[TM] Ba2SiO4 (I4/mmm, tetragonal): ΔEf = -2.85 eV per atom; vs lab value: Ba2SiO4 (Pnma): formation enthalpy -3.401 eV/atom (298 K, calorimetry)
[HSE06+D3(BJ)] SnPtSSe3 (P3m1): ΔEf = -0.48 eV per atom
[HSE] ZnSnSb2 (R3m, rhombohedral): ΔEf = -0.09 eV per atom
[GGA-PBEsol] HfPtNi2 (P4/mmm, tetragonal): ΔEf = -0.75 eV per atom
[optB88-vdW] SrBa2PbTeSe3 (Pm): ΔEf = -1.72 eV per atom
[r²SCAN] Ti3Cu2 (I4/mmm, tetragonal): ΔEf = -0.08 eV per atom
[GGA-PBEsol] TiB2 (I41/amd): ΔEf = -1.11 eV per atom; vs lab value: TiB2 (P6/mmm): formation enthalpy -77.4 kcal/mol (298 K, oxygen bomb calorimetry)
[r²SCAN] CsVS2 (C2/c, monoclinic) (remark: doubtful): ΔEf = -1.37 eV per atom